HgLa3O (Pm-3m) by AM05+U => density of states within about 0.2 eV of the Fermi energy 0.733 states/eV per atom
Na2CuF4 (P21/c) by r2SCAN meta-GGA => cell parameter a 3.260 Å, unit cell dimension b 9.168 Å, unit-cell edge length c 5.580 Å, calculated density 3.698 g/cm^3, mean nearest-neighbour distance 2.015 Å, β angle of the conventional unit cell 92.26 ° [lab value: a = 3.267 Å (single crystal, single-crystal X-ray diffraction, on the paper's own axes)]
Pb3SeTe2 (P-3m1) by HSE06 hybrid DFT => calculated E_g (direct) 1.085 eV
C3HfNb2W (R3m), at a pressure of 6 GPa by r2SCAN meta-GGA => volumetric change -2.087 %
AlRh2V (Fm-3m) by PBEsol+DMFT => max. long-lived d moment (PM state) 1.118 μB, largest equal-time local magnetic moment of any d shell 2.079 μB, ratio of the quasiparticle effective mass to the band mass 1.736
Ge2La4SSe (Cmmm) by DFT (PBEsol) => calculated E_gap 0.0 eV
CRhY (P4_2/mmc) by r2SCAN+rVV10 => density of states within about 0.2 eV of the Fermi energy 0.467 states/eV per atom
BaF6Zr (Fm-3m), under biaxial strain of -2.25% in the (110) plane by TASK => median energy of optical transitions 15.62 eV
C2Cr2MoW (Pm) by HSE06 hybrid DFT => formation energy from the elements 0.3 eV/atom
CdCoSc3 (P6_3/mmc) by mBEEF => density of states within about 0.2 eV of the Fermi energy 1.106 states/eV per atom
TiTa3C3Si (R3m) by HSE06 hybrid DFT => calculated E_gap 0.0 eV
Ag7Ir (Fm-3m), at a pressure of 3 GPa by r2SCAN meta-GGA => density of states within about 0.2 eV of the Fermi energy 0.363 states/eV per atom
BiP2Y3 (P-3m1), at a pressure of 2 GPa by r2SCAN meta-GGA => cell parameter a 4.084 Å, unit-cell edge length c 20.64 Å, calculated density 5.989 g/cm^3, mean nearest-neighbour distance 2.868 Å, distance from phosphorus to the closest atom in its first coordination shell 2.807 Å, distance from phosphorus to the furthest atom in its first coordination sphere 2.866 Å
Ag2MnSSe3Si (Cm) by DFT (PBEsol) => Debye temperature Θ_D from the average sound velocity 204.4 K
CCdCr2 (Cm), uud state by r2SCAN meta-GGA (remark: doubtful) => cell volume per atom 13 Å³ per atom
HfO4Zr (P-4m2), under biaxial strain of +1.2% in the (001) plane by rev-vdW-DF2 (remark: doubtful) => hole eff. mass (directional harmonic avg.) 1.432 m_e